Q: What does r2SCAN give for ScRhTe in F-43m?
A: The average volume per atom is 21 Å3/atom.

Task: estimate the r2SCAN+rVV10 result for orthorhombic BaHf2PbS6 in #31.
Answer: average volume per atom 24 Å3/atom

Q: What does r2SCAN give for triclinic C4CaN4Se4Zn in #2?
A: The average volume per atom is 21 Å3/atom.

Task: estimate the PBE result for tetragonal NaSbTi in #129.
Answer: average volume per atom 25 Å3/atom

Task: estimate the r2SCAN result for Ho2Ni2BeB6 in Cmmm.
Answer: average volume per atom 10 Å3/atom

Q: What does vdW-DF3-opt2 give for hexagonal BaS3Ta in #194?
A: The average volume per atom is 23 Å3/atom.
When BaS3Ta (P63/mmc) is measured, the volume is 23.31 Å³/atom (diffraction).

Q: What does r2SCAN+rVV10 give for LiTl2LaCl6 in Fm-3m?
A: The average volume per atom is 28 Å3/atom.

Q: What does r2SCAN give for hexagonal CaSiZn in #194?
A: The average volume per atom is 21 Å3/atom.

Q: What does r2SCAN give for beta-lithium sodium sulfate?
A: The average volume per atom is 12 Å3/atom.
Experimentally, NaLiSO4 (P31c) has a volume of 11.83 Å³/atom (296 K, diffraction).

Task: estimate the r2SCAN result for hexagonal BaH3NaPt in #194.
Answer: average volume per atom 16 Å3/atom

Task: estimate the PBEsol result for trigonal In3Pd2 in #164.
Answer: average volume per atom 20 Å3/atom

Q: What does r2SCAN+rVV10 give for trigonal MnCl3 (manganese(III) chloride) in #144?
A: The average volume per atom is 22 Å3/atom.

Task: estimate the r2SCAN result for tetragonal MnSe2Tl in #119.
Answer: average volume per atom 26 Å3/atom

Task: estimate the r2SCAN result for tetragonal AgF4K2Tl in #123.
Answer: average volume per atom 18 Å3/atom

Q: What does HSE06 give for tetragonal ZnGeN2 (zinc germanium nitride) in #115?
A: The average volume per atom is 11 Å3/atom.
Experiment gives ZnGeN2 (Pna21) a volume of 11.40 Å³/atom (diffraction).

Q: What does r2SCAN give for hexagonal CoSi (cobalt monosilicide) in #191?
A: The average volume per atom is 12 Å3/atom.